Calculated properties

ScIn3C3 (P-6m2); DFT (r2SCAN); lattice constant a: 3.804 Å; c: 9.988 Å; D_calc: 5.646 g/cm^3; ⟨d_NN⟩: 2.167 Å
Mg14CuMnO16 (No. 123), -1.6% isotropic strain within the (001) plane; DFT (PBEsol); lattice constant a: 8.334 Å; c: 4.245 Å; D_calc: 4.026 g/cm^3; ⟨d_NN⟩: 2.055 Å; minimum distance from Mn to its nearest neighbors: 2.064 Å; d_max from Mn to its first coordination shell: 2.123 Å
Li3Fe3NbO8 (No. 166), uniaxial strain ∥ [0001]: +1.5%; DFT (PBE); lattice constant a: 6.020 Å; c: 15.13 Å; D_calc: 4.293 g/cm^3; ⟨d_NN⟩: 2.062 Å; minimum distance from Nb to its nearest neighbors: 1.995 Å; d_max from Nb to its first coordination shell: 1.995 Å
CsAlMo2O8 (No. 164); DFT (PBEsol); lattice constant a: 5.580 Å; c: 7.974 Å; D_calc: 3.705 g/cm^3; ⟨d_NN⟩: 1.894 Å [expt.: a = 5.551, c = 8.037 Å (295 K)]
4H-Ag; DFT (r2SCAN); lattice constant a: 2.906 Å; c: 9.484 Å; D_calc: 10.33 g/cm^3; ⟨d_NN⟩: 2.905 Å; minimum distance from Ag to its nearest neighbors: 2.905 Å; d_max from Ag to its first coordination shell: 2.906 Å [expt.: a = 2.886, c = 10 Å (diffraction); Ag (cubic, Fm-3m): density = 10.49 g/cm³]
wurtzite AlN (P63mc), at 12 GPa; DFT (PBE); lattice constant a: 3.078 Å; c: 4.919 Å; D_calc: 3.372 g/cm^3; ⟨d_NN⟩: 1.869 Å; minimum distance from Al to its nearest neighbors: 1.869 Å; d_max from Al to its first coordination shell: 1.881 Å [expt.: AlN (wurtzite, P63mc) at ambient pressure: a = 3.112, c = 4.982 Å, density = 3.3 g/cm³ (298 K)]
ordered SnGe1.5Si0.5N4 (No. 6), +1% isotropic strain within the (001) plane; DFT (PBE); lattice constant a: 8.296 Å; cell parameter along the b axis: 3.221 Å; c: 8.255 Å; D_calc: 5.121 g/cm^3; ⟨d_NN⟩: 1.855 Å; minimum distance from Sn to its nearest neighbors: 1.996 Å
Gd5Co2In4 (No. 55); PBE+U; lattice constant a: 8.063 Å; cell parameter along the b axis: 18.22 Å; c: 3.628 Å
TiNbAlC (P-3m1), -1.5% biaxial strain in the (0001) plane; DFT (PBE); lattice constant a: 3.046 Å; c: 13.99 Å; D_calc: 5.314 g/cm^3; ⟨d_NN⟩: 2.321 Å; minimum distance from Nb to its nearest neighbors: 2.165 Å; d_max from Nb to its first coordination shell: 2.165 Å
ordered AlSe0.625S0.375 (No. 6), +0.8% isotropic strain within the (001) plane; PBE+D3(BJ); lattice constant a: 6.386 Å; cell parameter along the b axis: 3.690 Å; c: 16.13 Å; D_calc: 3.089 g/cm^3; ⟨d_NN⟩: 2.383 Å; minimum distance from Al to its nearest neighbors: 2.331 Å
RbAlH4 (No. 119); DFT (PBE); lattice constant a: 7.062 Å; c: 4.340 Å; D_calc: 1.787 g/cm^3; ⟨d_NN⟩: 1.857 Å
Ni3Fe5 (No. 35), external pressure of 12 GPa; DFT (PBEsol); lattice constant a: 3.111 Å; cell parameter along the b axis: 3.617 Å; c: 14.58 Å; D_calc: 9.216 g/cm^3; ⟨d_NN⟩: 2.373 Å